Within HSE06, Zn2SSe (P3m1) (+2% biaxial strain in the (0001) plane) is found to have a calculated E$_{gap}$ of 2.50 eV.
monoclinic AlGa$_{7}$N$_{3}$As$_{5}$ (#8) was studied in WC, where its calculated E$_{gap}$ equals 0.00 eV.
Within B3LYP, skippenite (Bi$_{2}$Se$_{2}$Te) (under uniaxial strain of +1.6% in the [11$\bar{2}$0] direction) is found to have a calculated E$_{gap}$ of 1.31 eV. In experiments on unstrained Bi2Se2Te (alloy, R-3m), the band gap is 0.25 eV (ARPES at 10-80 K).
Within PBE, ZnAl2Se4 (Aem2) is found to have a calculated E$_{gap}$ of 1.81 eV. Measurements on ZnAl2Se4 (I-4) find a band gap of 3.52 eV (13 K, optical energy gap).
Within PBE, tetragonal barium tantalum titanium oxide (Ba$_{3}$TaTi$_{2}$O$_{9}$) (#123) (under uniaxial strain of -3% in the [100] direction) is found to have a calculated E$_{gap}$ of 0.00 eV.
Sc3GaN4 (C2/m) (at 6 GPa) was studied in LAK, where its calculated E$_{gap}$ equals 1.19 eV.
W4S7Se (P3m1) (-3% uniaxial strain along [11-20]) was studied in LDA, where its calculated E$_{gap}$ equals 0.80 eV.
Within rev-vdW-DF2, monoclinic Cd$_{6}$SSe$_{2}$Te$_{3}$ (#12) is found to have a calculated E$_{gap}$ of 0.00 eV.
Within HSE06@PBE, an atomically thin sheet of SnSe (stannous selenide) is found to have a calculated E$_{gap}$ of 1.31 eV.
Within HSEsol, ScBi3O6 (R3) is found to have a calculated E$_{gap}$ of 3.27 eV.
Within PBE0, orthorhombic indium scandium nitride (InSc$_{2}$N$_{3}$) (#71) is found to have a calculated E$_{gap}$ of 2.96 eV.
Within LDA, 1T-SnSe2 (P-3m1) is found to have a calculated E$_{gap}$ of 0.16 eV. When it is measured, the band gap is 1.0 eV (CdI2 type (C6), indirect).
Within HSE06@PBE, α-lithium aluminium oxide is found to have a calculated E$_{gap}$ of 8.70 eV.
Within HSE06, tetragonal potassium tin chloride (KSn$_{2}$Cl$_{5}$) (#140) is found to have a calculated E$_{gap}$ of 3.90 eV.
trigonal ZnSiN$_{2}$ (zinc silicon nitride) (#156) was studied in PBEsol, where its calculated E$_{gap}$ equals 0.63 eV.
chromatite (calcium chromate(VI)) was studied in PBEsol, where its calculated E$_{gap}$ equals 2.23 eV.